AsP (R-3m, rhombohedral), 2D slab, number of layers: 3 by HSE06+D3(BJ) -> theoretical energy band gap 0.0 eV; vs experiment: bulk P0.5As0.5 (alloy, Cmce): band gap 0.26 eV (absorption edge from polarised infrared reflection)